{"compound": "rhombohedral ordered Ga0.5Al0.5P", "space_group": "R3m", "system": "neutral P on the Al site, 28-atom simulation cell", "method": "DFT (PBE)", "mean outward shift of the defect site's first shell of neighbours [Å]": 0.047, "largest shift of a host atom [Å]": 0.089}
{"compound": "cubic Cs2CdPbF6", "space_group": "Fm-3m", "system": "neutral vacancy on the Cs sublattice, 40-atom simulation cell", "method": "DFT (PBEsol)", "mean outward shift of the defect site's first shell of neighbours [Å]": 0.175, "largest shift of a host atom [Å]": 0.176}
{"compound": "rhombohedral Sb2Se2Te", "space_group": "R-3m", "system": "isolated sheet, 3-layer", "method": "PBEsol+D3", "ionization potential [eV]": 5.0}
{"compound": "trigonal ZrSSe", "space_group": "P3m1", "system": "isolated sheet, 2-layer", "method": "DFT-LDA", "remark": "doubtful", "electron affinity [eV]": 5.5}
{"compound": "orthorhombic ordered Al1.5Ga0.5NAs", "space_group": "Cmm2", "method": "r²SCAN+rVV10", "density of states within about 0.4 eV of the Fermi level [states/eV per atom]": 0.124}
{"compound": "rhombohedral ordered Hf0.5Zr0.5", "space_group": "R-3m", "method": "DFT (PBEsol)", "density of states within about 0.4 eV of the Fermi level [states/eV per atom]": 1.405}
{"compound": "PdSeO3", "space_group": "P21/m", "method": "rev-vdW-DF2", "hole mass (harmonic mean over directions) [m_e]": 2.160}
{"compound": "trigonal NiAl2 (11-20) surface", "space_group": "P-3m1", "system": "film thickness 7.0 Å", "method": "DFT (PBEsol)", "surface energy [J/m²]": 1.6}
{"compound": "Pb4SSeTe2", "space_group": "Pmm2", "system": "neutral S-on-Se antisite, 32-atom cell", "method": "r2SCAN meta-GGA", "mean outward shift of the defect site's first shell of neighbours [Å]": -0.050, "largest shift of a host atom [Å]": 0.069}
{"compound": "TiO2(B)", "space_group": "C2/m", "system": "(110) surface plane, film thickness 10.6 Å", "method": "r2SCAN meta-GGA", "ionization potential [eV]": 7.6, "lab value": "TiO2 (P42/mnm): ionisation energy = 8.2 eV ((110) face)"}
{"compound": "orthorhombic PtPdSi2 (010) surface", "space_group": "Pmc2_1", "system": "film thickness 12.0 Å", "method": "RPBE", "density of states within about 0.2 eV of the Fermi level [states/eV per atom]": 0.472}
{"compound": "orthorhombic ordered Sc0.8Al0.2N", "space_group": "Immm", "method": "DFT (PBEsol)", "remark": "doubtful: the gap is so narrow that the bands may be crossed or inverted", "calculated smallest direct gap [eV]": 0.705}
{"compound": "monoclinic ordered GaP0.2As0.8", "space_group": "Cm", "system": "neutral vacancy on the Ga sublattice (site 2 of 5), 30-atom simulation cell", "method": "DFT-LDA", "remark": "doubtful", "net spin moment of the cell [μB]": 0.361, "largest spin moment on one atom [μB]": 0.132}
{"compound": "VPt3", "space_group": "Pm-3m", "system": "(111) surface, 9.0 Å film", "method": "DFT (PBE)", "density of states within about 0.2 eV of the Fermi level [states/eV per atom]": 1.211, "spin polarisation near the Fermi level [%]": 60.18, "largest spin moment on one atom [μB]": 1.202}
{"compound": "TaWS2Se2", "space_group": "P3m1", "system": "neutral S vacancy (next to 3 W), 24-atom cell, from the pure elements", "method": "r²SCAN+D3(BJ)", "formation energy [eV]": 4.0}
{"compound": "C54-TiSi2", "system": "Mo at the Ti position, substituted fraction x = 1/12", "method": "DFT (PBEsol)", "substitution energy [eV]": 0.2}